Calculated properties

formula & space group & case & theory & calculated bandgap [eV] & experimental value \\
\hline
2H-SiC & P63mc & +3.38% shear strain between [0001] and [1-100] & HSE06@PBE & 3.13 & unstrained SiC (2H, P63mc): band gap = 3.2 eV \\
AlB5N6 & P3m1, No. 156 & [1-100] axis strained uniaxially by -1% & HSE06@PBE & 4.58 & - \\
GaAlO3 & R3 & on the lattice of InAlO3 & PBE0@PBE & 4.85 & GaAlO3 (alloy, R-3c): band gap = 6.45 eV (film, XPS energy-loss onset) \\
MnPtPd2Co4 & Pmmm, No. 47 & - & GGA-PBE & 0.00 & - \\
cubic perovskite lead titanium oxide & - & - & r²SCAN & 1.92 & - \\
rutile germanium oxide & P42/mnm, No. 136 & under +4.5% shear between [100] and [001] & GW (G0W0 from PBEsol) & 3.66 & unstrained GeO2 (rutile, P42/mnm): band gap = 4.68 eV \\
HfZrSnSiO8 & Pmmm & - & mBJ & 3.09 & - \\
LiCuS & P63/mmc, No. 194 & (0001) biaxial strain, ε = +1% & GGA-PBEsol & 0.65 & LiCuS (phase not stated): optical gap = 2.0 eV (assuming indirect transition, sputtered film, optical transmission and reflection) \\